formula & symmetry & theory & average volume per atom [Å³ per atom] & lab value \\
\hline
S$_{2}$SeZn$_{3}$ & Imm2, orthorhombic & Stillinger-Weber (force field) & 21.0 & - \\
Li$_{5}$Mg & P$\bar{6}$2m, hexagonal & DFT (PBE) & 20.2 & - \\
AlIn3 & Pm-3m & MACE-MPA-0 (machine-learned potential) & 24.6 & - \\
PtPdMg2 & C2/m & PET-MAD-S 1.6 (machine-learned potential) & 16.1 & - \\
Li2CdCl4 & Fd-3m & DFT (PBEsol) & 21.1 & - \\
cadmium silicon arsenide (CdSiAs$_{2}$) & R3m, rhombohedral & DFT (PBE) & 25.7 & - \\
ZnInAl3 & P-1 & DFT (PBEsol) & 18.0 & - \\
CdHg$_{3}$Se$_{4}$ & P$\bar{4}$3m, cubic & DFT-LDA & 27.8 & - \\
MnSiY & P4/nmm, tetragonal & SevenNet-l3i5 (machine-learned potential) & 18.4 & - \\
HgSSeZn & R3m, rhombohedral & DFT (PBEsol) & 23.9 & - \\
PZT 50/50 (Pb$_{2}$ZrTiO$_{6}$) & P4/mmm, tetragonal & DFT (PBE) & 13.6 & - \\
CoGeNiSi & Pmm2, orthorhombic & DFT (r2SCAN) & 11.9 & - \\
molybdenum trioxide (MoO$_{3}$) & Cmcm, orthorhombic & PET-OMAD-S (machine-learned potential) & 14.1 & MoO3 (Pnma): volume = 12.68 Å³/atom (293 K, diffraction) \\
Co$_{2}$NiRuSi$_{8}$ & Cmmm, orthorhombic & DFT (r2SCAN) & 13.2 & - \\
IrNiSi & P$\bar{6}$2m, hexagonal & PET-OMat-S (machine-learned potential) & 12.4 & - \\
Te & C2 & DFT (PBEsol) & 31.7 & Te (P3121): volume = 33.99 Å³/atom (diffraction) \\
sodium bismuth sulfide (NaBiS$_{2}$) & I4$_{1}$/amd, tetragonal & MACE-MPA-0 (machine-learned potential) & 24.0 & - \\
diamond cubic Si & Fd-3m & DFT-LDA & 19.8 & volume = 20.02 Å³/atom (298 K, diffraction) \\
MoS$_{2}$Se$_{2}$W & Pm, monoclinic & PBE+D3(BJ) & 18.6 & - \\
rock-salt PbTe & Fm-3m & GFN1-xTB (tight binding) & 30.1 & volume = 33.73 Å³/atom (diffraction) \\
AlGaSb$_{2}$ & R3m, rhombohedral & PET-OMAD-S (machine-learned potential) & 28.8 & - \\
Sn2GeC & P-4m2 & PET-OMAD-S (machine-learned potential) & 21.6 & - \\
Fe$_{2}$NiRu & P4/mmm, tetragonal & SevenNet-0 (machine-learned potential) & 12.5 & - \\
CsKGe2I6 & R3m & DFT-LDA & 39.5 & - \\